First-principles data

formula, symmetry, case, method, remark, result, experimental value
HfS2, C2/m, -, HSE06+D3(BJ), -, average volume per atom 21.5 Å^3/atom, -
monoclinic CaAu6Zn6, C2/m, -, DFT (LDA), -, average DOS within approximately ±0.4 eV of the Fermi level 0.286 states/eV per atom, -
Ge2Si3, I-4m2, "neutral Ge interstitial, 50-atom cell, Si-rich", SCAN+rVV10, doubtful: it includes the strain energy of another functional's geometry, formation energy E_f 4.03 eV, -
Mo3Zn, Pm-3n, "Al substituting for Zn, 1 in 8", r2SCAN+SOC, -, substitutional energy -1.27 eV, -
(11-20) trigonal LaCuS2 surface, P3m1, 8.1 Å thick film, HSE12, -, computed direct band gap 3.145 eV, -
trigonal Ca3ZnAl3Sn2, P31m, "neutral Al vacancy, 27-atom supercell, referenced to the pure elements", DFT-PBEsol, -, formation energy E_f 1.03 eV, -
monoclinic InAl7P3As5, Cm, "neutral As vacancy (site 3 of 5), 48-atom host supercell", r2SCAN+D3(BJ), -, net μ_spin per cell 1 Bohr magnetons; highest spin moment of any atom 0.090 Bohr magnetons, -
zircon-type LuVO4, I41/amd, "Yb substituting for Lu, 1 in 6", DFT-HSE06, "doubtful: a hybrid seldom loses a moment, so this one has probably kept a false state from its start; 4f levels left out; 4f moments left out", computed maximum gap around the Fermi energy 4.477 eV; computed occupied-unoccupied gap 4.477 eV; net μ_spin per cell 0.000 Bohr magnetons; highest spin moment of any atom 0.000 Bohr magnetons, undoped LuVO4 (I41/amd): band gap 3.8 eV (single crystal)
Si2CGe, Fmm2, "(110) surface, 9.7 Å film", DFT-HSE06, -, electron affinity χ 4.26 eV, -
(10-10) hexagonal Ca6Pd2Ge surface, P-62m, 6.7 Å thick film, BEEF-vdW, -, average DOS within approximately ±0.2 eV of the Fermi level 0.999 states/eV per atom, -
trigonal Al5InAs6, P31m, -, DFT-HSE06, doubtful, electron effective mass 0.29 m_0, -
MgY2S3, I4/mmm, -, MACE-MPA-0 (machine-learned potential), without LO-TO splitting, highest optical phonon frequency at Γ 284 cm^-1, -
orthorhombic LiH2SeI, Pmma, "Sb on the Se site, sublattice concentration 1/8", DFT-r2SCAN, -, net μ_spin per cell 1 Bohr magnetons; highest spin moment of any atom 0.365 Bohr magnetons, -
tetragonal Ta4NbW, P4/mmm, -, PET-OMat-S (machine-learned potential), -, formation energy from the elements -0.03 eV per atom, -
(100) tetragonal MgTi2Ga2 surface, P4/mbm, 6.9 Å thick film, r2SCAN-L, doubtful: it includes the strain energy of another functional's geometry, γ_surf 1.77 J/m², -
(100) tetragonal Ag2TeI4 surface, I4/m, 4.0 Å thick film, DFT-PBEsol, doubtful, electron work function 5.55 eV, -
(010) orthorhombic NbW4Mo surface, Amm2, 4.7 Å thick film, DFT-HSE06, doubtful: it includes the strain energy of another functional's geometry, γ_surf 3.89 J/m², -
monoclinic PtSeTe, C2/m, -, r2SCAN+D3(BJ), -, average DOS within approximately ±0.4 eV of the Fermi level 0.310 states/eV per atom, -
Ca2Pd3Zn, R-3m, "neutral Ca vacancy, 24-atom cell", DFT (LDA), -, average DOS within approximately ±0.4 eV of the Fermi level 0.359 states/eV per atom, -
(100) tetragonal BeCN2 surface, I-4m2, 11.8 Å thick film, DFT-PBEsol, -, γ_surf 0.50 J/m², -
(10-10) hexagonal Mg2IrAl3 surface, P63/mmc, 9.1 Å thick film, r2SCAN+D3(BJ)-ATM, -, electron work function 3.86 eV, -
Ba2PtPd, -, "(100) film, about 11 Å thick (on the ordered crystal's own axes), with Ni for the outermost Pd", DFT-PBEsol, -, electron work function 2.42 eV, -
tetragonal NbNi6In, P4/mmm, -, mBEEF, -, average DOS within approximately ±0.4 eV of the Fermi level 0.455 states/eV per atom, -
rhombohedral Ta3NbMoS10, R3m, "neutral S vacancy (site 4 of 10), 45-atom supercell, referenced to the pure elements", r2SCAN+D3(BJ), -, formation energy E_f 2.97 eV, -
In2Al3Sb5, I-4m2, "(100) surface, 6.7 Å film", DFT-HSE06, -, computed energy band gap 0.48 eV, -
tetragonal BaAuIn3, I4mm, -, r2SCAN+D3(BJ), -, formation energy from the elements -0.61 eV per atom, -
MgPtIn, F-43m, "(110) surface, 6.7 Å film", r2SCAN+SOC, doubtful, average DOS within approximately ±0.2 eV of the Fermi level 0.470 states/eV per atom, -
(001) monoclinic AuAg6Zn2 surface, C2/m, 9.5 Å thick film, DFT-HSE06, -, computed energy band gap 0.00 eV, -
orthorhombic Ta2Nb2Ir5, Immm, -, DFT-r2SCAN, -, average volume per atom 15.8 Å^3/atom, -
palmierite-type Sr3V2O8, -, "Al on the vanadium site, sublattice concentration 1/8", DFT-r2SCAN, -, computed maximum gap around the Fermi energy 3.436 eV; computed occupied-unoccupied gap 0.478 eV, "undoped Sr3V2O8 (R-3m): band gap 3.75 eV (powder, UV-vis diffuse reflectance)"
monoclinic GdNbO4, C2/c, -, HSEsol, -, computed energy band gap 5.07 eV, "band gap 4.93 eV (monoclinic fergusonite, powder, UV-vis diffuse reflectance)"
(100) orthorhombic In2AlSb3 surface, Pmmn, 5.0 Å thick film, SOGGA, doubtful, average DOS within approximately ±0.2 eV of the Fermi level 0.272 states/eV per atom, -